KHS [P2$_1$/m]
functional: HSEsol
calculated band gap: 4.37 eV

CoS [P4/nmm]
functional: rVV10
calculated band gap: 0.00 eV

HfZrS$_3$Te [Cm], (100) biaxial strain, ε$_∥$ = +1.5%, ε$_⊥$ = 0
functional: HSE06+D3(BJ)
calculated band gap: 0.54 eV

ordered Ga$_2$Te$_{1.5}$Se$_{1.5}$ [P1]
functional: DD-RSH-CAM
calculated band gap: 2.26 eV

GeBi$_2$Se$_4$ [R$\bar{3}$m], at p = 0.5 GPa
functional: RS-DDH
calculated band gap: 0.59 eV

ordered Mg$_{0.5}$Cd$_{0.5}$Te [P4/mmm]
functional: HSEsol
calculated band gap: 0.00 eV

gamma-CsPbI$_3$, (001) plane strained biaxially by -0.5%
functional: DD-RSH-CAM
calculated band gap: 3.81 eV

TiIrRhIn [I$\bar{4}$m2], (001) plane strained biaxially by +1%
functional: SCAN
calculated band gap: 0.00 eV

RbNaS [P4/nmm], +1% uniaxial strain along [001], other dimensions held
functional: HSE06@PBE
calculated band gap: 3.40 eV

In$_2$AlGaN$_3$Sb [Cm], same cell size and shape as In$_2$AlGaN$_3$As
functional: LDA
calculated band gap: 0.00 eV

B$_2$Al$_2$N$_3$As [Cmm2]
functional: HISS
remark: doubtful
calculated band gap: 0.40 eV

Ti$_2$Zn$_2$Sn [Cmmm], same cell size and shape as Sc$_2$Zn$_2$Sn
functional: HSE06
calculated band gap: 0.00 eV

TaTe4 [P4/mcc], +1.6% uniaxial strain along [001], other dimensions held
functional: HISS+SOC
calculated band gap: 0.00 eV
lab value: unstrained TaTe4 (P4/mcc): band gap 0 eV (metallic, no gap)

ordered Mg$_{0.8}$Zn$_{0.2}$O [C2/m]
functional: WC
calculated band gap: 3.55 eV

ordered WSi$_{0.5}$Ge$_{1.5}$ [Amm2]
functional: HISS+SOC
calculated band gap: 0.00 eV

Mg2SSe [R-3m], -3% biaxial strain in the (0001) plane
functional: GLLB-SC
calculated band gap: 3.87 eV

Ag$_2$PdSn [Amm2], same cell size and shape as Ag$_2$InSn
functional: PBEsol
calculated band gap: 0.00 eV

Ni$_2$C [Pnnm]
functional: HSE06
calculated band gap: 0.00 eV

K$_2$AuCoO$_4$ [Pm]
functional: mBEEF
calculated band gap: 1.61 eV

cubic antiperovskite Ca$_3$GeO
functional: HSE06
calculated band gap: 0.50 eV
lab value: Ca3GeO (Imma): optical gap 0.8 eV (from a Tauc plot for a direct gap, at room temperature, by diffuse reflectance, on a pressed powder)

Au2CuPS4 [I-4]
functional: r2SCAN
calculated band gap: 0.57 eV

Cu$_2$SbPS$_8$ [C2]
functional: DD-r2SCANH
calculated band gap: 1.79 eV

Y$_2$SSeH$_2$ [P$\bar{3}$m1]
functional: GW (G0W0@HSE06)
calculated band gap: 3.36 eV

YAuAgAl [Imm2]
functional: r2SCAN+SOC
calculated band gap: 0.00 eV

Nb$_5$Ag [Cmmm], ε_[100] = -3%, uniaxial
functional: HSEsol
calculated band gap: 0.00 eV

Tl$_2$CdF$_4$ [I4/mmm]
functional: HSE06
calculated band gap: 4.86 eV

half-Heusler ScPdSb, (001) plane strained biaxially by +1%
functional: r2SCAN
calculated band gap: 0.26 eV
lab value: unstrained ScPdSb (F-43m): band gap 0.23 eV

Ge$_2$In$_2$Te$_5$ [P$\bar{3}$m1]
functional: HSE06
calculated band gap: 0.00 eV

Mg$_2$ZnN$_2$ [I4/mmm]
functional: PBEsol+D3(BJ)
calculated band gap: 0.27 eV

Pd$_3$Cd [R$\bar{3}$m]
functional: HSE12
calculated band gap: 0.00 eV

2H-WS2 [P63/mmc], +2% uniaxial strain along [11-20]
functional: LC-ωPBE
calculated band gap: 5.16 eV
lab value: unstrained WS2 (2H, P63/mmc): band gap 1.35 eV (bulk)

VCl$_2$ [C2/m], +4.5% [010]/[001] shear strain
functional: MVS
calculated band gap: 2.18 eV